Simulation summary

| crystal | symmetry | system | experimental value | method | remark | result |
|---|---|---|---|---|---|---|
| Y3Cu4Si2 (yttrium copper silicide) | No. 12 | (001) face, 7.7 Å thick | - | DFT-r2SCAN | - | surface energy γ 1.23 J/m^2 |
| BaAg3Te3 (barium silver telluride) | No. 148 | Se-for-Te substitution (Se_Te), 1 out of 12 | - | DFT-HSE06 | - | substitution energy -0.11 eV |
| MnAl intermetallic | No. 221 | Co-for-Al substitution (Co_Al), 1 out of 16 | - | EV93 | - | density of electronic states g(E) within roughly 0.4 eV on either side of the Fermi level 0.772 states/eV per atom; spin polarisation of the electronic states near the Fermi level -25.99 %; net spin magnetic moment per cell 48.12 μ_B; maximum local spin moment 3.025 μ_B |
| Sc2MoGa5 | I4mm | (100) surface, 12.3 Å film | - | DFT-HSE06 | - | density of electronic states g(E) within roughly 0.2 eV on either side of the Fermi level 0.345 states/eV per atom |
| ScHf4Zn5 intermetallic | No. 123 | - | - | DFT-PBEsol | - | density of electronic states g(E) within roughly 0.2 eV on either side of the Fermi level 0.525 states/eV per atom; Hill shear modulus 50.80 GPa; Hill Young's modulus E_H 133.1 GPa; C11 149.2 GPa; C12 98.88 GPa; C13 101.8 GPa |
| Ti3N (titanium nitride) | No. 167 | (10-10) face, 5.9 Å thick | - | DFT-r2SCAN | - | density of electronic states g(E) within roughly 0.2 eV on either side of the Fermi level 1.018 states/eV per atom |
| ZnHg4Se4Te(010) surface | No. 44 | 8.7 Å thick | - | DFT-PBEsol | - | electron affinity χ 4.60 eV |
| Ruddlesden-Popper Ba2ZrO4 | I4/mmm | (100) surface, 8.3 Å film | - | DFT-r2SCAN | - | surface energy γ 0.93 J/m^2 |
| SnTeS4 | No. 31 | Bi-for-Te substitution (Bi_Te), 1 out of 4 | - | DFT (LDA) | doubtful: it includes the strain energy of another functional's geometry | substitution energy -0.31 eV |
| Mg2Cd5HgTe8 (magnesium cadmium mercury telluride) | No. 8 | - | - | optB88-vdW | doubtful: it includes the strain energy of another functional's geometry | enthalpy of formation -0.49 eV atom⁻¹ |
| Ca4SnP (calcium tin phosphide) | No. 123 | In-for-Sn substitution (In_Sn), 1 out of 4 | - | HISS | - | density of electronic states g(E) within roughly 0.4 eV on either side of the Fermi level 0.297 states/eV per atom |
| TaSe2 (tantalum selenide) | No. 187 | two-dimensional crystal, thickness of 2 layers | TaSe2 (P63/mmc): work function 5.5 eV (film, 4 layers, in-situ ultraviolet photoemission) | DFT (LDA) | - | workfunction 5.82 eV |
| CaPd3Si2 (calcium palladium silicide) | No. 44 | - | - | HSE12s | doubtful | density of electronic states g(E) within roughly 0.4 eV on either side of the Fermi level 0.288 states/eV per atom |
| VW4O12 (vanadium tungsten oxide) | No. 139 | - | - | DFT-HSE06 | - | maximum local spin moment 2.043 μ_B |
| Nb2Sn intermetallic | No. 139 | - | - | DFT-PBEsol | - | enthalpy of formation -0.20 eV atom⁻¹ |
| HfZrRuRh | F-43m | (110) surface, 6.9 Å film | - | DFT-r2SCAN | - | workfunction 4.24 eV |
| Pt2Au intermetallic | No. 139 | (110) face, 5.9 Å thick | - | DFT-r2SCAN | - | surface energy γ 1.72 J/m^2 |
| Co7Ge3Si | P3m1 | Fe substituting for Co (next to 6 Co, 2 Ge and 3 Si), 1 in 21 | - | DFT-r2SCAN | - | net spin magnetic moment per cell 19.73 μ_B; maximum local spin moment 2.341 μ_B |
| CuAlSe2 | P42/m | (101) surface, 16.7 Å film | - | TASK | - | ionization potential (IP) 5.76 eV |
| CaScZn4 intermetallic | No. 216 | Hg-for-Zn substitution (Hg_Zn), 1 out of 16 | - | HSE12s | - | density of electronic states g(E) within roughly 0.4 eV on either side of the Fermi level 0.439 states/eV per atom |
| RuCo2NiAl4 | P4/mmm | - | - | DFT-HSE06 | - | calculated band gap 0.00 eV |
| Sr3Mg2Au3Sn intermetallic | No. 38 | (110) face, 8.2 Å thick | - | DFT-r2SCAN | - | calculated band gap 0.00 eV |
| ZrTa2Nb3 intermetallic | No. 123 | - | - | DFT-PBEsol | without LO-TO splitting | ω_max(Γ) 191 cm-1 |
| chalcopyrite ZnGeP2 | I-42d | Ir substituting for Ge, 1 in 8 | - | DFT-PBEsol | doubtful: the moment doesn't fit the electron count, so bands are partly filled on this k-mesh | net spin magnetic moment per cell 0.775 μ_B; maximum local spin moment 0.178 μ_B |
| Rb2N3I | P4/mbm | (100) surface, 9.3 Å film | - | DFT-r2SCAN | - | calculated direct band gap 4.505 eV |
| ZrSe2I2 | - | two-dimensional crystal | - | DFT-HSE06 | - | ionization potential (IP) 6.40 eV |
| NiAg2Cu5 intermetallic | No. 160 | Li-for-Cu substitution (Li_Cu) (site 2 of 5), doped with 5% lithium | - | r2SCAN+rVV10 | - | density of electronic states g(E) within roughly 0.4 eV on either side of the Fermi level 0.414 states/eV per atom; spin polarisation of the electronic states near the Fermi level -26.49 %; maximum local spin moment 0.523 μ_B |
| AlBN2 | No. 115 | neutral Al vacancy defect (Vac_Al), 32-atom cell, chemical potentials of the pure elements | - | DFT (LDA) | doubtful: it includes the strain energy of another functional's geometry | formation energy E_f 7.70 eV |
| CdMg3ZnO5 (cadmium magnesium zinc oxide) | No. 1 | - | - | DFT-r2SCAN | - | conduction-band effective mass 0.31 m0 |
| PbSnO3 (lead tin oxide) | No. 167 | (11-20) face, 11.6 Å thick | - | r2SCAN+rVV10 | - | ionization potential (IP) 5.90 eV |
| Pb3O4 (lead oxide) | No. 55 | B-for-O substitution (B_O) (4-fold site), 1 out of 16 | undoped Pb3O4 (red lead, P42/mbc): band gap 2.25 eV | DFT-HSE06 | doubtful: the cell may not be fully relaxed | calculated widest band gap in the vicinity of the Fermi level 0.664 eV; calculated E_LUMO − E_HOMO 0.664 eV |
| GeSi7 | P2/c | P substituting for Ge, 1 in 4 | - | DFT-HSE06 | doubtful: it includes the strain energy of another functional's geometry | substitution energy 0.43 eV |